We ran PET-OMAD-S (machine-learned potential) on WV3CN2 in Imm2 and found that its atomic volume is 10 Å^3/atom.

When Mg<sub>3</sub>Nb<sub>2</sub>O<sub>8</sub> in C2/m, No. 12 (-3% axial strain in the [100] direction) is calculated with DFT-PBEsol, the atomic volume is 12 Å^3/atom.

We ran GW (G₀W₀@PBEsol) on B2 InTe and found that its calculated E<sub>g</sub> is 0.0 eV. Measurements on InTe (I4/mcm) find a band gap of 0.22 eV (polycrystal, optical absorption).

When ordered H<sub>3</sub>In<sub>0.5</sub>Ga<sub>0.5</sub>NF<sub>3</sub> in Cm, No. 8 is calculated with DFT-r2SCAN (remark: doubtful), the hole effective mass (harmonic mean over directions) is 4.295 m₀.

We ran rev-vdW-DF2 on TaWS<sub>3</sub>Se in R3m, No. 160 and found that its DOS within ~0.2 eV of E<sub>F</sub> is 0.436 states/eV per atom.

When V<sub>2</sub>Cu<sub>3</sub>Ni<sub>3</sub> in Pmmm, No. 47 is calculated with TASK, the calculated E<sub>g</sub> is 0.0 eV.

When C<sub>6</sub>H<sub>8</sub>N<sub>8</sub>O<sub>8</sub> in C2/m, No. 12 (P = 1.5 GPa) is calculated with DFT (LDA), the hole effective mass (harmonic mean over directions) is 1.244 m₀.

We ran DFT (LDA) on Na<sub>2</sub>SrO<sub>2</sub> in P-3m1, No. 164 and found that its atomic volume is 14 Å^3/atom.

When Zr<sub>2</sub>WGe<sub>2</sub> in P4/mbm, No. 127 is calculated with LDA+SOC, the calculated E<sub>g</sub> is 0.0 eV.

When BaCuSO in Pmmm, No. 47 (+1.5% strain along [001], no Poisson relaxation) is calculated with HSE03+SOC, the DOS within ~0.2 eV of E<sub>F</sub> is 0.263 states/eV per atom, the average band velocity magnitude at E<sub>F</sub> is 5.908 10⁵ m/s, the energy difference ΔE with respect to the unstrained lattice is 1.307 meV/atom and the axial stress under uniaxial loading (tensile positive) is 1.365 GPa.

We ran PET-OMat-S (machine-learned potential) on HfTi4C5 in R-3m (-3% uniaxial strain along [11-20]) and found that its energy difference ΔE with respect to the unstrained lattice is 12.12 meV/atom and its axial stress under uniaxial loading (tensile positive) is -12.29 GPa.

When BeMg<sub>4</sub>Te<sub>5</sub> in I-4, No. 82 is calculated with DFT-r2SCAN, the E<sub>form</sub> is -0.9 eV atom⁻¹.

When Pt<sub>3</sub>Hg<sub>5</sub> in Cmmm, No. 65 is calculated with DFT-r2SCAN (remark: doubtful), the E<sub>form</sub> is 0.1 eV atom⁻¹.

We ran PET-MAD-S 1.6 (machine-learned potential) on Hg<sub>3</sub>Mg<sub>3</sub>SSe<sub>5</sub> in P3m1, No. 156 and found that its C<sub>44</sub> is 14.13 GPa, its Voigt-Reuss-Hill Poisson ratio ν<sub>VRH</sub> is 0.351, its longitudinal wave velocity of the polycrystalline aggregate is 3.532 km/s, its polycrystalline transverse sound velocity is 1.694 km/s and its elastic-constant Debye temperature T<sub>D</sub> is 187.9 K.

When ordered Mg<sub>0.5</sub>Cd<sub>0.5</sub>Ag in P4/mmm, No. 123 is calculated with RPA@r2SCAN, the E<sub>form</sub> is -0.1 eV atom⁻¹.

When AlB2-type HfB<sub>2</sub> (+1% axial strain in the [0001] direction) is calculated with DFT-r2SCAN, the DOS within ~0.2 eV of E<sub>F</sub> is 0.098 states/eV per atom, the energy difference ΔE with respect to the unstrained lattice is 1.237 meV/atom and the axial stress under uniaxial loading (tensile positive) is 4.277 GPa.

We ran DFT-HSE06 on BiTe in Fm-3m, No. 225 and found that its DOS within ~0.2 eV of E<sub>F</sub> is 0.722 states/eV per atom and its average band velocity magnitude at E<sub>F</sub> is 13.27 10⁵ m/s.

When ZrMnCoSn in F-43m, No. 216 is calculated with DFT-PBEsol, the C<sub>44</sub> is 93.26 GPa, the Voigt-Reuss-Hill Poisson ratio ν<sub>VRH</sub> is 0.278, the longitudinal wave velocity of the polycrystalline aggregate is 5.827 km/s, the polycrystalline transverse sound velocity is 3.230 km/s and the elastic-constant Debye temperature T<sub>D</sub> is 436.1 K.

We ran N12 on ordered NbW<sub>0.8</sub>Mo<sub>0.2</sub> in P4/mmm, No. 123 and found that its E<sub>form</sub> is 0.0 eV atom⁻¹.

When Zr<sub>2</sub>Au<sub>4</sub>Ga<sub>3</sub> in C2/m, No. 12 is calculated with DFT-PBEsol (remark: doubtful: it relaxed to a cell whose proportions differ from the given one's by over 8%), the DOS within ~0.2 eV of E<sub>F</sub> is 0.382 states/eV per atom.

We ran DFT-r2SCAN on Na2TlScCl6 in P4/mmm and found that its atomic volume is 33 Å^3/atom.

We ran mBEEF on ordered Ba<sub>0.5</sub>Sr<sub>0.5</sub>TaO<sub>3</sub> in P4/mmm, No. 123 and found that its DOS within ~0.2 eV of E<sub>F</sub> is 0.244 states/eV per atom.

We ran DFT-PBEsol on ordered Ge<sub>0.5</sub>SiSn<sub>0.5</sub>C in I-4m2, No. 119 and found that its lattice parameter along the a axis is 3.473 Å, its lattice parameter c is 15.22 Å, its calculated density is 4.911 g/cm³ and its ⟨d<sub>NN</sub>⟩ is 2.072 Å.

We ran HSE06+BSE on GeH<sub>4</sub> in I-43m, No. 217 and found that its median optical transition energy E<sub>med</sub> is 6.622 eV.

We ran DFT-r2SCAN on Ti<sub>3</sub>Cu<sub>4</sub> in I4/mmm, No. 139 (under biaxial strain of +1.2% in the (001) plane) and found that its DOS within ~0.2 eV of E<sub>F</sub> is 0.380 states/eV per atom, its degree of spin polarisation around E<sub>F</sub> is -9.83 %, its largest on-site spin moment is 0.390 Bohr magnetons, its energy difference ΔE with respect to the unstrained lattice is 2.594 meV/atom and its average of the two in-plane principal stresses (tension taken as positive) is 2.679 GPa. When unstrained Ti3Cu4 (I4/mmm) is measured, the ordered moment is 0.17 μB (single crystal, for Ti, 5 K, single-crystal neutron diffraction).

When AgLiWO4 in I-4 is calculated with TASK (remark: doubtful), the electron band mass is 1.00 m₀.

We ran optPBE-vdW on Ag<sub>2</sub>Se in P-3m1, No. 164 and found that its atomic volume is 21 Å^3/atom. When Ag2Se (P212121) is measured, the volume is 19.86 Å³/atom (290 K, diffraction).

We ran DFT-r2SCAN on Li2Lu2Pd2PbSi in R3m and found that its compression modulus is 94 GPa.

When UHg<sub>2</sub> in P6/mmm, No. 191 is calculated with DFT-r2SCAN, the atomic volume is 23 Å^3/atom. Experiment gives UHg2 (P6/mmm) a volume of 23.00 Å³/atom (diffraction).

When C5H6N2O5 in P-1 is calculated with r2SCAN+D3(BJ)-ATM (remark: doubtful), the electron band mass is 6.57 m₀.

We ran DFT (LDA) on cubic LaH<sub>2</sub> and found that its C<sub>44</sub> is 47.56 GPa, its Voigt-Reuss-Hill Poisson ratio ν<sub>VRH</sub> is 0.298, its longitudinal wave velocity of the polycrystalline aggregate is 4.556 km/s, its polycrystalline transverse sound velocity is 2.446 km/s and its elastic-constant Debye temperature T<sub>D</sub> is 335.0 K. In experiments on it, the Debye temperature is 243 K.

We ran HSE06+D3(BJ) on Sr<sub>4</sub>PdCuZn<sub>2</sub> in P-6m2, No. 187 and found that its atomic volume is 32 Å^3/atom.